First-principles data

* B-Ta2O5 (C2/c), (111) surface: r²SCAN surface energy 1.01 J/m²
* Al2NiO6Si (R3): r2SCAN+U shear modulus 150 GPa, Young's modulus 375 GPa
* Ti47NiGe48 (Pm): r²SCAN density 6.29 g/cm³, cohesive energy 4.88 eV/atom, states at Fermi level 0.334 per eV per atom
* AgCr2F7 (Pnma): r²SCAN density 4.53 g/cm³, energy above competing phases 10 meV/atom, cohesive energy 4.32 eV/atom
* I-Cu2WS4 (I-42m): r2SCAN+rVV10 calculated band gap 1.61 eV [observed: band gap 2.1 eV (powder, diffuse reflectance)]
* ordered In0.5Ga0.5S (P2_1/m): r²SCAN net moment 0.00 μB per atom
* In2Se3 (R-3c): r2SCAN+rVV10 energy of formation -0.65 eV per atom [observed: In2Se3 (hexagonal): formation enthalpy -343 kJ/mol]
* CdIn3NaP6S18 (R3): r2SCAN+rVV10 volume 22.6 Å³ per atom
* CuGaNi2Zn2 (P4/mmm): r²SCAN shear modulus 50 GPa, Young's modulus 136 GPa
* ordered CsBa0.5Ca0.5H3 (Fm-3m): a fit to the RPA's screening (on r2SCAN's bands) inverse range of the screening 1.15 Å⁻¹
* Na10S16SnW3 (I-4), element: Na, temperature: 600, vacancies: 2: PET-MAD corrected by r2SCAN, by classical dynamics log10 of Na's tracer diffusion coefficient (or its upper limit) at 600 K with 2% of its sites empty, in dynamics under a potential corrected by DFT -4.82 cm²/s, log ionic conductivity of Na (or its upper limit) at 600 K with 2% of its sites empty 0.09 log₁₀ of S/cm, activation energy of Na's diffusion with 2% of its sites empty, in dynamics under a potential corrected by DFT 0.16 eV
* N2Nb3O4 (I4/mcm): r²SCAN density 5.53 g/cm³, energy above competing phases 263 meV/atom, cohesive energy 6.47 eV/atom, states at Fermi level 0.23 per eV per atom
* Ag7Au2 (P-31m): r²SCAN bulk modulus 114 GPa
* ZnAl2SnN4 (I-4): HSE06 calculated least direct gap 3.03 eV
* Cu4In4PTe7 (F-43m), (331) surface: r²SCAN surface energy 0.44 J/m²
* F2NTa (P-6m2): HSE06 calculated band gap 3.11 eV